HSE06@PBE predicts that Cd$_{2}$Mg$_{3}$O$_{5}$ (Immm) has a theoretical energy gap of 2.8 eV.
DFT (PBEsol) predicts that a (100)-oriented AuRbI$_{3}$ surface (C2/m) (d$_{slab}$ = 11.7 Å) has a theoretical energy gap of 0.5 eV. When bulk AuRbI3 (distorted double perovskite, monoclinic, C2/m) is measured, the band gap is 1.11 eV (powder absorption spectroscopy).
DFT (PBEsol) gives a (001)-oriented Ti$_{2}$FeS$_{4}$ surface (C2/m) (d$_{slab}$ = 10.0 Å) (remark: doubtful) a theoretical energy gap of 0.0 eV.
DFT (PBE) predicts that trigonal lithium niobate has a theoretical energy gap of 3.5 eV. When it is measured, the band gap is 4.19 eV (ultraviolet reflectivity).
r2SCAN meta-GGA gives a (100)-oriented Ti$_{2}$CaSrO$_{6}$ surface (I$\bar{4}$2m) (d$_{slab}$ = 10.9 Å) a theoretical energy gap of 3.0 eV.
r2SCAN meta-GGA predicts that Al$_{4}$P$_{2}$AsSb (Pmm2) has a theoretical energy gap of 0.9 eV.
HSE06@PBE gives GaAl$_{3}$N$_{4}$ (P3m1) a theoretical energy gap of 4.7 eV. In the lab, GaAl3N4 (alloy, P63mc) shows a band gap of 5.2 eV (film, doped, 295 K, photoluminescence).
r2SCAN meta-GGA gives Al$_{8}$GaInP$_{10}$ (Pm) a theoretical energy gap of 1.6 eV.
HSE06 hybrid DFT gives Mg$_{6}$SiSnGe (Imm2) (remark: doubtful: the step to a band edge, which was taken from another method's bands, may not hold here) a theoretical energy gap of 0.5 eV.
r2SCAN meta-GGA gives a (001)-oriented Zr$_{2}$HfN$_{3}$ surface (I4/mmm) (d$_{slab}$ = 13.7 Å) a theoretical energy gap of 0.0 eV.
HSE06 hybrid DFT predicts that a (001)-oriented GeSiO$_{4}$ surface (P$\bar{4}$2$_{1}$m) (d$_{slab}$ = 11.2 Å) has a theoretical energy gap of 2.8 eV.
PBEsol0 gives AgCu$_{3}$I$_{4}$ (P$\bar{4}$3m) (remark: doubtful: the pseudopotential, basis or grid may have caused an error) a theoretical energy gap of 2.6 eV.
HSE06@PBE gives the (010) surface of MgSiAs2 (Pna21) (4.2 Å film) a theoretical energy gap of 2.1 eV. As measured, bulk MgSiAs2 (I-42d) has a band gap of 1.83 eV.
HSE06@PBE gives Al$_{6}$AsPN$_{4}$ (Cm) a theoretical energy gap of 3.0 eV.
DFT-LDA predicts that Li$_{2}$CP$_{2}$ (Fmmm) has a theoretical energy gap of 0.9 eV.
HSE06 hybrid DFT predicts that Sc2FeCoO6 (R3) has a theoretical energy gap of 3.7 eV.
DFT (PBE) predicts that a (110) film of WNi (approx. thickness 9 Å, Pt instead of the outermost W) has a theoretical energy gap of 0.0 eV.
WC predicts that a (001)-oriented Al$_{4}$Co$_{3}$ surface (C2/m) (d$_{slab}$ = 13.5 Å) has a theoretical energy gap of 0.0 eV.
HSEsol gives a (10$\bar{1}$0)-oriented wurtzite boron phosphide surface (d$_{slab}$ = 16.6 Å) a theoretical energy gap of 1.1 eV. Experimentally, bulk BP (F-43m) has a band gap of 2.1 eV.
DFT-LDA predicts that α-NaVO3 (C2/c) has a theoretical energy gap of 3.1 eV. When NaVO3 (C2/c) is measured, the band gap is 3.1 eV (powder, 295 K, diffuse reflectance).
RPBE+D3(BJ) predicts that the (110) surface of ZnTe (F-43m) (6.6 Å film) has a theoretical energy gap of 1.8 eV. Experiment gives bulk ZnTe (F-43m) a band gap of 2.26 eV.
r2SCAN+rVV10 gives a (11-20) film of KCaCO3F (about 8 Å thick, with S for the outermost O) a theoretical energy gap of 3.9 eV.
LAK gives the (110) surface of PbSnTe2 (P4/mmm) (12.7 Å film) a theoretical energy gap of 0.7 eV.
HSEsol predicts that a (010)-oriented Al$_{5}$PAs$_{3}$Sb surface (Imm2) (d$_{slab}$ = 6.1 Å) (remark: doubtful: the cell's symmetry or starting geometry may have kept it from a lower structure) has a theoretical energy gap of 0.4 eV.
HSE06@PBE gives a sheet of SnSSe (Pm) (1 monolayer) a theoretical energy gap of 1.6 eV. Experimentally, SnSSe (alloy, P-3m1) has a band gap of 1.59 eV (nanostructure, diffuse reflectance).
DFT (PBEsol) gives Zn$_{2}$SeTe (P3m1) a theoretical energy gap of 0.5 eV. In experiments on ZnSe0.5Te0.5 (alloy, F-43m), the band gap is 2.12 eV.
DFT (PBEsol) predicts that Al$_{4}$SbAs$_{3}$ (P$\bar{4}$3m) has a theoretical energy gap of 0.6 eV.
HSE06 hybrid DFT gives a sheet of Sb$_{4}$SSe$_{2}$Te$_{3}$ (Cm) (3-layer slab) a theoretical energy gap of 0.5 eV.
r2SCAN meta-GGA gives Al$_{3}$CuNiPt (P4mm) a theoretical energy gap of 0.0 eV.
HSE06@PBE predicts that MoSeTe (R3m) has a theoretical energy gap of 0.9 eV.
DFT (PBEsol) gives β-silicon nitride a theoretical energy gap of 4.0 eV. In experiments on Si3N4 (amorphous), the band gap is 5.0 eV (stoichiometric).
LDA (VWN) predicts that PtHfS$_{4}$ (P2/m) (remark: doubtful: the cell's symmetry or starting geometry may have kept it from a lower structure) has a theoretical energy gap of 0.5 eV.